Computed values

Crystal; Space group; System; Method; Remark; Result; experiment
V8GaC4; C2/m; -; r2SCAN; -; formation energy -0.5 eV per atom; -
SnV3O9; Cc; temperature: 300; HSE06; -; "share of the heat-carrying phonons' scattering that is by four-phonon collisions at 300 K by the Boltzmann equation in HSE06 14.5 %; free path beyond which half of the heat is carried at 300 K by the Boltzmann equation in HSE06 44.6 nm; rise in the lattice thermal conductivity in HSE06 at 300 K with one isotope of each element 0.21 %"; -
diamond cubic Si; Fd-3m; -; a fit to the RPA's screening (on r²SCAN's bands); -; inverse range of the screening 1.23 Å⁻¹; -
ZrGeTe3; Pnma; -; HSE06; -; theoretical band gap 0.5 eV; -
orthorhombic Co3V2O8; -; -; r²SCAN+U; -; theoretical band gap 2.4 eV; -
Sr3Ag2; R-3; -; r2SCAN; -; "resistivity at 300 K of a square wire 8 nm wide in r2SCAN, with any correction for spin-orbit coupling 54.3 μΩ cm; Drude lifetime of the electrons at 300 K in r2SCAN, with any correction for spin-orbit coupling 19.1 fs; phonon-limited resistivity at 77 K by Ziman's formula in r2SCAN, with any correction for spin-orbit coupling 9.53 μΩ cm; plasma energy in r2SCAN, with any correction for spin-orbit coupling 2.48 eV; rise of the phonon-limited resistivity with temperature at 300 K in r2SCAN, with any correction for spin-orbit coupling 0.339 % per K; ratio of the highest to the lowest resistivity by direction in r2SCAN, with any correction for spin-orbit coupling 1.60"; -
U3Ni3Sn4; I-43d; -; r²SCAN, with independent particles; -; "film's extinction coefficient k at 365 nm 2.38; film's refractive index n at 365 nm 3.00"; -
Ti(SeO3)2; P21/c; -; HSE06 with spin-orbit coupling; -; "excess of the least direct gap over the band gap by HSE06 with spin-orbit coupling 0.09 eV; narrowing of HSE06's band gap by spin-orbit coupling 0.00 eV"; -
LiSi2N3; Cmc21; -; HSE06, of the electrons alone, at long wavelengths; -; "refractive index 1.989; birefringence 0.040"; -
Cu2In2SeS3; C2; -; MPB, on r²SCAN with the gap of HSE06; -; least pitch of two waveguides at 1550 nm 1341 nm; -
La2ZnO2; I4/mmm; -; r²SCAN with the coupling to phonons; -; Sommerfeld coefficient γ in r2SCAN, with any correction for spin-orbit coupling 9.76 mJ/(mol K²); -
CaBeO2; P3121; -; HSE06; -; theoretical band gap 6.9 eV; -
α-SrAl2O4; -; -; DD-RSH-CAM with spin-orbit coupling; -; theoretical band gap 8.3 eV; band gap 6.5 eV
K2SnTe2; Cmc21; (110) surface; r²SCAN+rVV10; perhaps lowered by a distortion; surface energy 0.3 J/m²; -
SrCaAl4; F-43m; -; linear response in r²SCAN; -; electron-phonon coupling λ 0.40; -
BaSe3; P-421m; -; Kwant, on bands from HSE06 with spin-orbit coupling; -; tunnelling current at a reverse bias of 0.3 V 0.0 log₁₀ of A/cm²; -
Ba3SeO6; C2/m; -; r2SCAN; -; formation energy -2.2 eV per atom; -
CaTi4O9; P4/n; (001) surface; r²SCAN+rVV10; -; surface energy 0.6 J/m²; -
Al2Se3; Cc; -; a fit to the RPA's screening (on r²SCAN's bands); -; inverse range of the screening 1.18 Å⁻¹; -
bixbyite Gd2O3; -; -; HSE06, on the structure from r²SCAN, of the electrons alone, at long wavelengths; -; "birefringence in HSE06 0.000; refractive index in HSE06 1.934"; refractive index 1.96 (single crystal, median index)
ZnMnFe4O8; F-43m; -; r²SCAN+U, with HSE06's ε∞; -; static dielectric constant 16; -
LuZnPO; R-3m; -; r²SCAN's bands fitted to HSE06's (with spin-orbit coupling); -; band gap of the bands used, in HSE06 with spin-orbit coupling 1.77 eV; -
Gd3Co3Ga; Cmcm; -; r2SCAN; -; "largest atomic moment 7.25 μB; magnetisation 1.59 T; size of the spin polarisation at Fermi level 8 %; lead of parallel spins over the best other order -67 meV per magnetic atom"; -
LiCl; P63mc; -; r2SCAN; -; "density 1.72 g/cm³; energy above competing phases -2016 meV/atom; cohesive energy 3.51 eV/atom"; "LiCl (NaCl type, Fm-3m): cohesive energy 3.58 eV per atom; LiCl (rock-salt, Fm-3m): density 2.07 g/cm³"
MgAg5Hg2; Pbam; -; r²SCAN+rVV10, with independent particles; -; "film's extinction coefficient k at 365 nm 2.27; film's refractive index n at 365 nm 0.82"; -
Sc2RhAl; P4/mmm; (102) surface; r2SCAN; -; work function 3.8 eV; -
Ca2Si; Fm-3m; -; r2SCAN; -; "lattice thermal conductivity along a at 300 K by the Boltzmann equation in r2SCAN 8.94 W/(m K); lattice thermal conductivity along b at 300 K by the Boltzmann equation in r2SCAN 8.94 W/(m K); lattice thermal conductivity along c at 300 K by the Boltzmann equation in r2SCAN 8.94 W/(m K); free path beyond which half of the heat is carried at 300 K by the Boltzmann equation in r2SCAN 38.7 nm; mean lattice thermal conductivity with one isotope of each element at 300 K by the Boltzmann equation in r2SCAN 9.16 W/(m K); share of the heat-carrying phonons' scattering that is by four-phonon collisions at 300 K by the Boltzmann equation in r2SCAN 5.3 %"; -
YZrN2; R-3m; -; r2SCAN; -; bulk modulus 216 GPa; -
Bi2CuFeO6; R3; -; r²SCANh; -; "theoretical least direct gap 1.56 eV; density 8.78 g/cm³; energy above competing phases 60 meV/atom"; -
tetradymite (Bi2Te2S); -; temperature: 600, bands: hse06; Boltzmann transport at a constant relaxation time (r²SCAN's bands fitted to HSE06's, with spin-orbit coupling); -; Seebeck coefficient without doping at 600 K -92 μV/K; -
orthorhombic BeSiN2; Pna21; -; r2SCAN; -; volume 8 Å³ per atom; volume 8.36 Å³/atom (diffraction)
wolframite-type ScNbO4; -; temperature: 300, mass of: Sc, mass: 175.0; Boltzmann equation in the hybrid HSE06, with Sc's mass set to 175; -; "mean lattice thermal conductivity at 300 K by the Boltzmann equation in HSE06, with one element's mass changed 7.29 W/(m K); lattice thermal conductivity in its best direction at 300 K by the Boltzmann equation in HSE06, with one element's mass changed 9.59 W/(m K); lattice thermal conductivity in its worst direction at 300 K by the Boltzmann equation in HSE06, with one element's mass changed 4.64 W/(m K); ratio of the best direction's lattice thermal conductivity to the worst's at 300 K by the Boltzmann equation in HSE06, with one element's mass changed 2.06; mean lattice thermal conductivity with one isotope of each element at 300 K by the Boltzmann equation in HSE06, with one element's mass changed 7.29 W/(m K); mean width of the phonons, as a share of their frequency, at 300 K by the Boltzmann equation in HSE06, with one element's mass changed 1.89 %"; -